Zr(SCN)₂S (space group P1̄) was studied in r2SCAN+rVV10, where its minimum optical vibrational frequency equals 42 1/cm, its maximum phonon frequency ω_max at Γ (with NAC) equals 2144 1/cm, its combined spectral width of the hyperbolic regions equals 433 1/cm and its lowest IR-active phonon frequency equals 51 1/cm.

Zn₅Se₄I₂ (space group P4̄m2) was studied in optB86b-vdW, where its net magnetization equals 0.0 μB/atom.

Within r2SCAN, the barium palladium bismuth sulfide Ba₂PdBiS (space group P6₃/mmc) is found to have a mean atomic volume of 33 Å³/atom.

the strontium silver oxide Sr₂AgO₃ (space group Immm) was studied in r2SCAN+rVV10, from the optical spectrum, where its plasma frequency of the Drude term equals 2.74 eV.

the potassium mercury tin telluride K₂HgSnTe₄ (space group I4̄2m) was studied in r2SCAN+rVV10, where its mean atomic volume equals 34 Å³/atom.

the cesium palladium sulfide Cs₂Pd₃S₄ (space group Fmmm) was studied in HSE06, where its computed VBM–CBM gap equals 2.4 eV.

orthorhombic LiInS₂ was studied in r2SCAN, where its E_b (lowest exciton, electronic + ionic screening) equals 0.0843 eV, its radius a_X of the lowest-lying exciton (lattice polarisation included) equals 11.9 Å, its ħω_ph at 90% of cumulative ionic screening equals 51 meV, its relative decrease in lowest-exciton binding energy from ionic screening equals 42 % and its direct exciton binding energy relative to the highest polar optical phonon energy equals 1.66.

thortveitite-type Mg₂P₂O₇ was studied in a calculation of effective masses (r2SCAN on HSE06's structure, without spin-orbit coupling), where its minimum eigenvalue of the hole effective-mass tensor equals 1.70 m₀, its maximum eigenvalue of the hole effective-mass tensor equals 10.7 m₀, its splitting between the top two valence bands at the VBM equals 0.29 eV, its minimum energy separation to the next conduction band for states near the CBM equals 3.30 eV and its closest approach in energy of the top valence band to the next lower band around the VBM equals 0.18 eV.

the sodium copper zirconium sulfide NaCuZrS₃ (space group Cmcm) was studied in r2SCAN, of the electrons alone, at long wavelengths, where its birefringence equals 0.814 and its RI equals 2.824.

Within rev-vdW-DF2, CdClF (space group R3̄m) is found to have a computed VBM–CBM gap of 2.9 eV.

Within r2SCAN+rVV10, the lithium thorium nitride Li₂ThN₂ (space group P3̄m1) is found to have an electron effective mass of 0.96 m₀.

K3Cd16 (space group P4/nnc) (wavelength: 800, thickness: 10) was studied in r2SCAN, where its minimum ħω_p over polarizations equals 5.35 eV, its ratio of the second-largest to the largest principal plasma energy equals 0.81, its reflectance at 800 nm equals 64 %, its plasmonic quality factor −ε_1/ε_2 at 800 nm equals 0.19, its L* value equals 86 and its CIE a* equals -3.

PbSb₂O₄ (space group C2/m) was studied in r2SCAN+rVV10, averaged at 300 K, where its average effective mass of holes equals 1.49 m₀.

Within HSE06, ordered K₀.₅Li₀.₅Br (space group Cmc2₁) is found to have a computed minimum direct band gap of 5.70 eV.

Within r2SCAN, intermetallic SrHgPb (space group P6₃mc) is found to have a net magnetization of 0.0 μB/atom.

When SiSe2 (Ibam) is measured, the formation enthalpy is -180 kJ/mol (298 K, thermochemical tables). Within r2SCAN, SiSe₂ (space group I4̄2d) is found to have a ΔE_f of -0.5 eV/atom.

NaMgSbO4 (space group Imma) (temperature: 300) was studied in Boltzmann equation in PET-MAD, on a structure that the potential relaxed and DFT didn't, where its average κ_L at 300 K (MLIP, BTE) equals 10.01 W/(m K), its BTE-calculated κ_latt in the direction of easiest heat flow at 300 K (ML interatomic potential) equals 16.24 W/(m K), its Boltzmann-transport lattice thermal conductivity κ_l along the poorest-conducting direction at 300 K from a machine-learned force field equals 6.56 W/(m K), its max/min LTC anisotropy at 300 K (MLIP-BTE) equals 2.48, its direction-averaged LTC in the isotopically pure limit at 300 K (MLP-based phonon BTE) equals 10.08 W/(m K) and its average fractional linewidth Γ/ω at T = 300 K from the phonon BTE with an ML potential equals 1.6 %.

the potassium copper tin telluride K₂Cu₂SnTe₄ (space group Fmm2) was studied in HSE06, where its computed VBM–CBM gap equals 0.8 eV.

the calcium cobalt gallium germanide Ca₂CoGa₄Ge₂ (space group I4/mmm) was studied in r2SCAN, where its solar-weighted absorptance of a planar surface equals 47 %, its plasmonic quality factor −ε_1/ε_2 at 555 nm equals 0.00, its reflectance at 555 nm equals 51 %, its visible light transmittance of a film 10 nm thick equals 24 %, its reflectivity difference ΔR between polarisations at λ = 555 nm equals 1 points and its ratio of the second-largest to the largest principal plasma energy equals 1.

Within r2SCAN, Rb2Pd3PtO6 (space group R-3m) (remark: with a line 84% as strong at 487 cm⁻¹) is found to have a wavenumber of the most intense infrared absorption band of 558 1/cm.

Li₂MoO₃(TeO₃) (space group P3̄) was studied in r2SCAN+rVV10, where its frequency of the highest optical mode at q = 0 neglecting LO–TO splitting equals 935 1/cm, its differential Raman cross-section per unit volume of the most intense peak between 120 and 400 cm⁻¹ equals 133.5 10⁻⁹ per cm and steradian, its Raman efficiency summed over all non-longitudinal modes between 120 and 400 cm⁻¹ equals 589.8 10⁻⁹ per cm and steradian and its integrated intensity of the strongest Raman peak between 120 and 400 cm⁻¹ relative to the whole spectrum equals 7 %.

ordered Sr₀.₅Ca₀.₅Hg (space group P4/mmm) (without spin polarization) was studied in r2SCAN, where its crystal density equals 7.63 g/cm3, its crystal binding energy relative to isolated atoms equals 1.79 eV/atom and its total DOS at the Fermi energy equals 0.592 per eV per atom.

Cu₂ZrSeS₂ (space group Pmma) was studied in HSE06, where its computed minimum direct band gap equals 0.79 eV, its crystal density equals 5.20 g/cm3 and its decomposition energy ΔE_d (compound minus competing phases) equals 44 meV/atom.

La6YTh (space group Fm-3m) was studied in isotropic Eliashberg theory in PBEsol, where its superconducting T_c within the isotropic approximation to Eliashberg theory equals 10.6 K.

HgZn3Se4 (space group Pmm2) was studied in r2SCAN, where its electron effective mass equals 0.10 m₀.

Within PBEsol with the coupling to phonons, the strontium technetium phosphide SrTc₂P₂ (space group I4/mmm) is found to have an electronic heat capacity coefficient γ_el of 18.20 mJ/(mol K²).

When PbS (Fm-3m) is measured, the electronic permittivity is 17 (infrared refractive index). PbS (space group Cmcm) was studied in r2SCAN, where its electronic dielectric constant equals 12.10.

Within HSE06, the barium calcium titanium nitride BaCa₃TiN₄ (space group I4₁/a) is found to have a computed VBM–CBM gap of 2.7 eV.

Within r2SCAN, olivine-type Mg₂SiS₄ (space group Pnma) is found to have a crystal density of 2.43 g/cm3, a decomposition energy ΔE_d (compound minus competing phases) of -44 meV/atom and a crystal binding energy relative to isolated atoms of 4.17 eV/atom.

intermetallic BaIrIn₂ (space group Cmcm) was studied in isotropic Eliashberg theory in PBEsol, where its superconducting T_c within the isotropic approximation to Eliashberg theory equals 0.2 K.

Within HSE06 with spin-orbit coupling, BaTeO₃ (space group Pm3̄m) is found to have a HSE06+SOC band gap of 0.35 eV, a signed inversion gap at the HSE06 level (positive if normal, negative if inverted) of -2.62 eV and a topological gap (HSE06) of 0.35 eV.

As measured, Al4CO4 (Cmc21) has a volume of 12.46 Å³/atom (diffraction). Al₄CO₄ (space group Cm) was studied in r2SCAN, where its mean atomic volume equals 12 Å³/atom.